| formula | space group | theory | V/N [A^3/atom] | observed |
|---|---|---|---|---|
| cubic SrF2 | Fm-3m | PET-OMAD-S (machine-learned potential) | 15.9 | volume = 16.26 Å³/atom (diffraction) |